Simulation summary

Pb3SnO (Pm-3m) by optB88-vdW => volume per atom 27.0 Å³ per atom
δ-Al$_{3}$Ni$_{2}$ by EAM (force field) => volume per atom 15.7 Å³ per atom
ordered W$_{0.5}$Mo$_{0.5}$N (P$\bar{3}$m1) by DFT-PBE => volume per atom 10.2 Å³ per atom
wurtzite CdTe (P63mc), +1.6% biaxial strain in the (0001) plane by SevenNet-l3i5+D3(BJ) (machine-learned potential) => volume per atom 35.4 Å³ per atom [measured: unstrained CdTe (F-43m): volume = 34.01 Å³/atom (diffraction)]